Calculated properties

We ran r²SCAN on SrCuNiF6 (C2) and found that its lattice constant a is 5.402 Å, its lattice constant b is 8.859 Å and its lattice constant c is 5.251 Å.

We ran r²SCAN on $\mathrm{S_{Cl}}$ (site 1 of 2) in tetragonal FrAuCl$_{3}$ (#139) (1 of 24 replaced) and found that its lattice constant a is 7.601 Å, its lattice constant c is 11.03 Å, its mean distance from the doped site to its nearest neighbour is 2.199 Å and its change in volume per atom is 0.500 %.

When $\mathrm{S_{P}}$ in tetragonal TiPt$_{5}$P (#123) (1 of 4 replaced) is calculated with r²SCAN, the lattice constant a is 3.940 Å, the lattice constant c is 6.909 Å, the mean distance from the doped site to its 8 nearest neighbours is 2.510 Å and the change in volume per atom is 0.832 %.

We ran r²SCAN on LiNbO3-type ZnPbO3 (R3c) and found that its lattice constant a is 5.442 Å and its lattice constant c is 14.37 Å. In the lab, ZnPbO3 (R3c) shows a = 5.416, c = 14.332 Å (powder, synchrotron X-ray diffraction).

We ran r²SCAN on tetragonal Sc$_{2}$RuZn$_{2}$ (#139) and found that its lattice constant a is 3.234 Å, its lattice constant c is 16.20 Å, its density is 6.309 g/cm³, its mean distance to the nearest neighbour is 2.695 Å and its shortest distance between two atoms is 2.622 Å.

We ran r²SCAN on orthorhombic TiRu$_{3}$P$_{2}$ (#26) and found that its lattice constant a is 3.750 Å, its lattice constant b is 6.813 Å, its lattice constant c is 6.289 Å, its density is 8.537 g/cm³, its mean distance to the nearest neighbour is 2.339 Å and its shortest distance between two atoms is 2.231 Å.

We ran r²SCAN on orthorhombic BeZnS$_{2}$ (#33) and found that its lattice constant a is 6.238 Å, its lattice constant b is 7.251 Å and its lattice constant c is 5.950 Å.

We ran r²SCAN on $\mathrm{Ge_{Ga}}$ (site 4 of 7) in orthorhombic Ga$_{7}$P$_{3}$As$_{4}$ (#44) (1 of 14 replaced) and found that its lattice constant a is 3.969 Å, its lattice constant b is 3.961 Å, its lattice constant c is 38.85 Å, its mean distance from the doped site to its 4 nearest neighbours is 2.445 Å and its change in volume per atom is 0.801 %.

We ran r2SCAN+D3(BJ) on monoclinic InGa$_{2}$TeSe$_{2}$ (#8) and found that its lattice constant a is 20.51 Å, its lattice constant b is 3.939 Å, its lattice constant c is 8.690 Å, its density is 5.305 g/cm³, its mean distance to the nearest neighbour is 2.530 Å and its β of the conventional cell is 105.6 °.

When $\mathrm{In_{Cd}}$ (site 1 of 2) in orthorhombic Cd$_{3}$HgSe$_{2}$Te$_{2}$ (#38) (dopant: In, 8.33%) is calculated with r²SCAN, the lattice constant a is 4.545 Å, the lattice constant b is 8.981 Å, the lattice constant c is 12.71 Å, the mean distance from the doped site to its 4 nearest neighbours is 2.752 Å and the change in volume per atom is 1.083 %.

When $\mathrm{Sn_{Al}}$ (site 2 of 2) in trigonal In$_{3}$AlN$_{4}$ (#156) (dopant: Sn, 25%) is calculated with r²SCAN, the lattice constant a is 3.467 Å, the lattice constant c is 22.54 Å, the mean distance from the doped site to its 4 nearest neighbours is 2.136 Å and the change in volume per atom is 2.760 %.

When Fr2MgS2 (Ibam) is calculated with r²SCAN, the lattice constant a is 7.556 Å, the lattice constant b is 14.22 Å and the lattice constant c is 6.581 Å.

When Cu2MnGeS4 (Pmn21) is calculated with r²SCAN, the lattice constant a is 7.570 Å, the lattice constant b is 6.468 Å and the lattice constant c is 6.216 Å. In experiments on it, a = 7.616, b = 6.517, c = 6.238 Å (295 K, powder XRD, on the paper's own axes).

We ran r2SCAN+rVV10 on Nb substituting for W in W2N3 (P63/mmc) (1 in 16) and found that its lattice constant a is 2.898 Å, its lattice constant c is 15.33 Å, its mean distance from the doped site to its 6 nearest neighbours is 2.162 Å and its change in volume per atom is 0.358 %.

When a Zn_Tl center (site 2 of 2) in LaScTl2Se4 (P2/m) (substitution level 1/8) is calculated with r²SCAN, the lattice constant a is 7.246 Å, the lattice constant b is 4.174 Å, the lattice constant c is 8.075 Å, the mean distance from the doped site to its 6 nearest neighbours is 3.173 Å and the change in volume per atom is -0.537 %.

When W2Ir3Zn (P4/mmm) is calculated with r²SCAN, the lattice constant a is 2.799 Å and the lattice constant c is 11.08 Å.

We ran r²SCAN on $\mathrm{Sn_{As}}$ in tetragonal BeZnGe$_{2}$As$_{4}$ (#121) (1 of 16 replaced) and found that its lattice constant a is 5.545 Å, its lattice constant c is 11.13 Å, its mean distance from the doped site to its 4 nearest neighbours is 2.555 Å and its change in volume per atom is 1.593 %.

We ran r²SCAN on orthorhombic Nb$_{3}$SiC (#63) and found that its lattice constant a is 3.334 Å, its lattice constant b is 10.41 Å and its lattice constant c is 8.288 Å.

When monoclinic FeCo$_{11}$ (#5) is calculated with r²SCAN, the lattice constant a is 7.402 Å, the lattice constant b is 4.273 Å and the lattice constant c is 8.483 Å.

When $\mathrm{In_{Sn}}$ in orthorhombic MgSnPAs (#24) (1 of 8 replaced) is calculated with r²SCAN, the lattice constant a is 5.930 Å, the lattice constant b is 5.995 Å, the lattice constant c is 11.84 Å, the mean distance from the doped site to its 4 nearest neighbours is 2.597 Å and the change in volume per atom is 0.067 %.

When $\mathrm{As_{Sn}}$ in orthorhombic K$_{2}$CdSn (#63) (1 of 8 replaced) is calculated with r²SCAN, the lattice constant a is 10.79 Å, the lattice constant b is 8.635 Å, the lattice constant c is 6.338 Å, the mean distance from the doped site to its 2 nearest neighbours is 2.651 Å and the change in volume per atom is -2.638 %.

When MgBi2 (C2/m) is calculated with r²SCAN, the lattice constant a is 11.49 Å, the lattice constant b is 3.456 Å and the lattice constant c is 9.918 Å.

When Cs2NH5 (Cm) is calculated with HSE, the lattice constant a is 10.41 Å, the lattice constant b is 4.475 Å, the lattice constant c is 7.400 Å, the density is 2.769 g/cm³, the mean distance to the nearest neighbour is 1.786 Å and the β of the conventional cell is 97.63 °.

We ran GGA-PBEsol on $\mathrm{K_{Ba}}$ (site 1 of 2) in trigonal Ba$_{3}$ScRu$_{2}$O$_{9}$ (#164) (1 of 6 replaced) and found that its lattice constant a is 5.656 Å, its lattice constant c is 6.913 Å, its mean distance from the doped site to its 12 nearest neighbours is 2.831 Å and its change in volume per atom is -1.040 %.